Calculated properties

Within r2SCAN+D4, AlCNb<sub>2</sub> MAX phase (space group P6<sub>3</sub>/mmc, no. 194) is found to have a volume of 14 Å³ per atom.
Within AM05, Al<sub>2</sub>Mn<sub>3</sub>O<sub>12</sub>Si<sub>3</sub> (space group Ia-3d, no. 230) (remark: in its own antiferromagnetic order) is found to have a total magnetic moment per atom of 0.0 μ_B/atom.
When LaB6 (Pm-3m) is measured, the volume is 10.26 Å³/atom (diffraction). the lanthanum boride LaB<sub>6</sub> (space group Pm-3m, no. 221) was studied in PBEsol, at 300 K with vibrations, on the crystal relaxed again in that, where its volume equals 10 Å³ per atom.
rhombohedral AgO<sub>3</sub>Ta (space group R3c, no. 161) (on the r2SCAN structure) was studied in HISS, where its calculated smallest direct gap equals 4.29 eV.
the sodium oxide Na<sub>2</sub>O<sub>2</sub> (space group P-62m, no. 189) was studied in HSEsol, where its calculated smallest direct gap equals 4.50 eV.
Within vdW-DF3-opt2, HoPt<sub>2</sub> intermetallic (space group Fd-3m, no. 227) is found to have an E<sub>f</sub> of -1.1 eV per atom.
In the lab, OSTh (P4/nmm) shows a band gap of 2.22 eV (single crystal, single-crystal optical absorption). Within vdW-DF3-opt2, OSTh (space group P4/nmm, no. 129) is found to have a calculated E<sub>gap</sub> of 1.1 eV.
Measurements on Ge (Fd-3m) find a = 5.66 Å (298 K). Ge was studied in LAK, where its lattice parameter a equals 5.789 angstrom.
Measurements on RbSb (P212121) find a band gap of 0.88 eV. the rubidium antimonide RbSb (space group P2<sub>1</sub>2<sub>1</sub>2<sub>1</sub>, no. 19) (on the r2SCAN+rVV10 structure) was studied in G0W0 from PBE, where its calculated smallest direct gap equals 1.24 eV.
Experiment gives W (Im-3m) a = 3.16 Å (bcc, pyrolytic deposit). W was studied in revPBE+D3, where its lattice parameter a equals 3.149 angstrom.
Experimentally, Co (P63/mmc) has a saturation moment per atom of 1.71 μB (298 K). Within vdW-DF2, hcp Co is found to have a total magnetic moment per atom of 1.6 μ_B/atom.
Measurements on ZnTe (F-43m) find a refractive index of 2.99 (cubic, at 633 nm). Within revPBE+D3, the zinc telluride ZnTe (remark: of the electrons alone, at long wavelengths) is found to have an optical index n of 2.94 and a refractive index anisotropy (Δn) of 0.000.
In experiments on AuTeI (P21/c), the volume is 32.36 Å³/atom (diffraction). Within PBE+D3, AuTeI (space group P21/c) is found to have a volume of 32 Å³ per atom.
Within B3LYP, the europium bismuth tungsten oxide EuBiW<sub>2</sub>O<sub>9</sub> (space group Pnma, no. 62) is found to have a calculated smallest direct gap of 2.69 eV.
When BiBrS (Pnma) is measured, the optical gap is 1.96 eV (optical absorption). Within HSE06, demicheleite-(Br) (BiBrS) is found to have a calculated E<sub>gap</sub> of 2.8 eV.
When CaGeO3 (Pnma) is measured, the bulk modulus is 198 GPa (perovskite). Within rev-vdW-DF2, CaGeO<sub>3</sub> perovskite (space group Pnma, no. 62) is found to have an incompressibility of 176 GPa.